Experiment gives AlTaO4 (Pbcn) a volume of 10.06 Å³/atom (diffraction). At the r2SCANh level, AlTaO4 (Pbcn) shows a cell volume per atom of 10 Å³/atom.
At the r2SCAN+rVV10 level, BeSnP2 (I-42d) shows a cell volume per atom of 20 Å³/atom.
According to r²SCAN, Cu<sub>2</sub>CdSnSe<sub>3</sub>S (Cm) has a cell volume per atom of 24 Å³/atom.
At the r2SCAN+U level, FeGeSbO<sub>6</sub> (P4<sub>2</sub>nm) shows a cell volume per atom of 10 Å³/atom.
According to r²SCAN, Ti<sub>3</sub>Mo (Cmcm) has a cell volume per atom of 16 Å³/atom.
According to r2SCAN0, Zn2AuF5 (C2/c) has a cell volume per atom of 13 Å³/atom.
Experimentally, CsBe2(BO3)F2 (R32) has a volume of 13.58 Å³/atom (293 K, diffraction). At the r2SCANh level, CBBF (CsBe<sub>2</sub>(BO<sub>3</sub>)F<sub>2</sub>) (R32) shows a cell volume per atom of 14 Å³/atom.
According to r²SCAN, NaInP2Se6 (P-31c) has a cell volume per atom of 27 Å³/atom.
Measurements on BaZrF6 (Cmme) find a volume of 15.02 Å³/atom (293 K, diffraction). At the r2SCAN+rVV10 level, barium hexafluorozirconate (BaZrF<sub>6</sub>) (Cmme) shows a cell volume per atom of 15 Å³/atom.
As measured, K2Ta3Cl9 (C2/m) has a volume of 25.31 Å³/atom (293 K, diffraction). At the r²SCAN level, K2Ta3Cl9 (P-1) (no spin) shows a cell volume per atom of 26 Å³/atom.
At the r²SCAN level, Hf<sub>8</sub>C<sub>5</sub> (R-3m) shows a cell volume per atom of 15 Å³/atom.
At the r2SCAN+rVV10 level, Pb<sub>2</sub>EuI<sub>6</sub> (R-3m) shows a cell volume per atom of 43 Å³/atom.
According to HSE06, Ba<sub>5</sub>Ce<sub>4</sub>ZrO<sub>15</sub> (C2/m) has a cell volume per atom of 16 Å³/atom.
According to PBE0, vanadium oxydifluoride (VOF<sub>2</sub>) (I4cm) has a cell volume per atom of 14 Å³/atom.
Measurements on CuAlSe2 (I-42d) find a volume of 21.54 Å³/atom (diffraction). According to HSE06, chalcopyrite copper aluminum diselenide has a cell volume per atom of 22 Å³/atom.
At the HSE06+D3 level, As<sub>2</sub>OS<sub>2</sub> (P4/nmm) shows a cell volume per atom of 16 Å³/atom.
At the r²SCAN level, Ta<sub>4</sub>W<sub>3</sub> (I4/mmm) shows a cell volume per atom of 17 Å³/atom.
At the r2SCAN+rVV10 level, CuCd<sub>2</sub>AlTe<sub>4</sub> (I-42m) shows a cell volume per atom of 31 Å³/atom.
According to r2SCAN+rVV10, Li<sub>2</sub>PdIn (F-43m) has a cell volume per atom of 16 Å³/atom.
At the r²SCAN level, Pu2ZnGa3 (P63/mmc) shows a cell volume per atom of 19 Å³/atom.
At the r²SCAN level, K<sub>2</sub>Dy(CO<sub>3</sub>)(PO<sub>4</sub>) (P2<sub>1</sub>/m) shows a cell volume per atom of 17 Å³/atom.
According to r²SCAN, Mn<sub>3</sub>Ir<sub>5</sub> (Cmmm) has a cell volume per atom of 14 Å³/atom.
According to r2SCAN+rVV10, Ca<sub>4</sub>Au<sub>3</sub>Sb (Im-3m) has a cell volume per atom of 24 Å³/atom.
According to r²SCAN, GaZr<sub>4</sub>N<sub>3</sub> (P6<sub>3</sub>/mmc) has a cell volume per atom of 14 Å³/atom.
According to r²SCAN, Ti<sub>3</sub>Tc<sub>2</sub>Sn (P4/mmm) has a cell volume per atom of 16 Å³/atom.
According to r²SCAN, LaHgSn<sub>2</sub> (P4/mmm) has a cell volume per atom of 27 Å³/atom.
At the r²SCAN level, Li3MgNi4O8 (R-3m) shows a cell volume per atom of 9 Å³/atom.
In experiments on P2Te3O11 (P21/c), the volume is 13.78 Å³/atom (diffraction). According to r2SCANh, P<sub>2</sub>Te<sub>3</sub>O<sub>11</sub> (P2<sub>1</sub>/c) has a cell volume per atom of 14 Å³/atom.
At the r²SCAN level, wurtz-stannite Ag2HgGeS4 (Pmn21) shows a cell volume per atom of 23 Å³/atom.
In the lab, PtBi2 (Pa-3) shows a volume of 25.08 Å³/atom (diffraction). According to r²SCAN, cubic platinum dibismuthide has a cell volume per atom of 26 Å³/atom.
At the r²SCAN level, Tb2Pt3Al5 (Cmc21) shows a cell volume per atom of 18 Å³/atom.
According to r²SCAN, NbW<sub>3</sub>Mo<sub>2</sub> (Imma) has a cell volume per atom of 16 Å³/atom.